DFT results

With r2SCAN, we obtain for Ir5Bi (P-3) a net magnetic moment μ of 0.00 Bohr magnetons per atom.
Calculations on Ga2Sn2O5 (Cmmm) with r2SCAN+rVV10 yield a net magnetic moment μ of 0.00 Bohr magnetons per atom.
Calculations on NiMnTi2O6 (R3) with r2SCAN+U yield a net magnetic moment μ of 0.30 Bohr magnetons per atom.
With r2SCAN, we obtain for MnCo3 (P4/mmm) a net magnetic moment μ of 2.26 Bohr magnetons per atom. In experiments on Co0.75Mn0.25 (alloy, Fm-3m), the saturation moment per atom is 0.5 μB (magnetisation).
Calculations on La3PtBi2Sb (R3m) with r2SCAN+D4 yield a net magnetic moment μ of 0.00 Bohr magnetons per atom.
Calculations on ZnTa2N4 (I-42d) with r2SCAN yield a net magnetic moment μ of 0.00 Bohr magnetons per atom.
Calculations on Mn2InWO6 (P1) with r2SCAN+U yield a net magnetic moment μ of 0.00 Bohr magnetons per atom.
Calculations on SrZn2MoN4 (I-42m) with r2SCAN yield a net magnetic moment μ of 0.00 Bohr magnetons per atom.
Calculations on ordered In0.4Ga0.6N (Pna2_1) with r2SCAN yield a net magnetic moment μ of 0.00 Bohr magnetons per atom.
With r2SCAN, we obtain for SrNi4Si (P4/nmm) a net magnetic moment μ of 0.00 Bohr magnetons per atom.
Calculations on CrH2 (I4/mmm) with r2SCAN yield a net magnetic moment μ of 0.00 Bohr magnetons per atom.
With r2SCAN, we obtain for Cs2CoN (I4/mcm) a net magnetic moment μ of 0.24 Bohr magnetons per atom.